formula; space group; theory; result; lab value
rhombohedral YCrF6; R-3; PBEsol+SOC; "largest spin moment on one atom 2.782 μB; largest orbital moment on one atom, in size 0.040 μB"; -
triclinic MnCr2S4 (manganese thiochromite); P-1; DFT-LDA; largest spin moment on one atom 4.066 μB; MnCr2S4 (Fd-3m): ordered moment 4.7 μB (powder, for Mn, 4.2 K, neutron diffraction)
rhombohedral MgVI4; R-3m; DFT-LDA; largest spin moment on one atom 2.623 μB; -
rhombohedral Bi2CrAlO6; R3; AM05; largest spin moment on one atom 2.720 μB; -